{"formula": "PdNiZnIn", "sg": "#216", "xc": "GAM", "volume [Å³/atom]": 15.7}
{"formula": "RbHg", "sg": "#2", "xc": "HSE06", "volume [Å³/atom]": 45.8}
{"formula": "Zr2Pd2Au", "sg": "Cmcm", "xc": "PBEsol", "volume [Å³/atom]": 17.8}
{"formula": "Gd2Co7-type La2Ni7", "measured": "La2Ni7 (P63/mmc): volume = 15.21 Å³/atom (diffraction)", "xc": "r²SCAN", "volume [Å³/atom]": 14.7}
{"formula": "Au2Ag3", "sg": "#166", "xc": "PBEsol", "volume [Å³/atom]": 16.8}
{"formula": "SnPbSeTe", "sg": "I-4m2", "xc": "SevenNet-0 (machine-learned potential)", "volume [Å³/atom]": 31.8}
{"formula": "ScAg3Zn8", "sg": "#156", "xc": "PET-OMat-S (machine-learned potential)", "volume [Å³/atom]": 16.1}
{"formula": "AuAgIn4", "sg": "#123", "xc": "r²SCAN", "volume [Å³/atom]": 23.8}
{"formula": "La2NiN2", "sg": "#69", "xc": "r²SCAN", "volume [Å³/atom]": 17.0}
{"formula": "In2O3", "sg": "#148", "measured": "In2O3 (R-3c): volume = 12.61 Å³/atom (diffraction)", "xc": "HSE06", "volume [Å³/atom]": 13.4}
{"formula": "MgBeSi2As3P", "sg": "#1", "xc": "PBEsol", "volume [Å³/atom]": 20.5}
{"formula": "Mn2Fe5Co", "sg": "#160", "xc": "PBEsol", "volume [Å³/atom]": 10.0}
{"formula": "Cd3Zn2SeTe2S2", "sg": "#6", "xc": "MACE-MPA-0 (machine-learned potential)", "volume [Å³/atom]": 28.3}
{"formula": "Ir2AuZn3", "sg": "P2/m", "xc": "r²SCAN", "volume [Å³/atom]": 14.1}
{"formula": "Ti6CuGa2", "sg": "#189", "xc": "BEEF-vdW", "volume [Å³/atom]": 16.3}
{"formula": "CsVN2", "sg": "I41/amd", "xc": "r²SCAN", "volume [Å³/atom]": 18.1}
{"formula": "antiperovskite Ti3TlC", "xc": "MACE-MPA-0 (machine-learned potential)", "volume [Å³/atom]": 15.2}
{"formula": "Ga3AlPN2As", "sg": "Pm", "xc": "PET-OMAD-S (machine-learned potential)", "volume [Å³/atom]": 15.6}
{"formula": "ReO3-type WO3", "measured": "WO3 (P21/c): volume = 13.24 Å³/atom (diffraction)", "xc": "SOGGA", "volume [Å³/atom]": 13.8}
{"formula": "BaGe2Sb2", "sg": "#12", "xc": "PBEsol", "volume [Å³/atom]": 29.1}
{"formula": "Ag2HgSnS2Se2", "sg": "P1", "xc": "r²SCAN", "volume [Å³/atom]": 26.4}
{"formula": "Rb2PdH2", "sg": "#139", "xc": "MACE-MPA-0 (machine-learned potential)", "volume [Å³/atom]": 23.9}
{"formula": "LaScPd2", "sg": "P4/mmm", "xc": "r²SCAN", "volume [Å³/atom]": 21.0}
{"formula": "Zr2Ti2Nb2Ni9", "sg": "P1", "xc": "MACE-MPA-0 (machine-learned potential)", "volume [Å³/atom]": 13.9}